Computed values

As2Se3 [P-3m1, no. 164]
functional: rVV10
atomic volume: 24.6 Å3/atom
measured: As2Se3 (P21/c): volume 25.62 Å³/atom (diffraction)

Cl6LuRb3 [R-3, no. 148]
functional: SevenNet-0 (machine-learned potential)
atomic volume: 35.4 Å3/atom

IrLa2 [P-3m1, no. 164]
functional: DFT-r2SCAN
atomic volume: 35.5 Å3/atom

Al3InN6Sc2 [Pm, no. 6]
functional: SevenNet-l3i5 (machine-learned potential)
atomic volume: 10.2 Å3/atom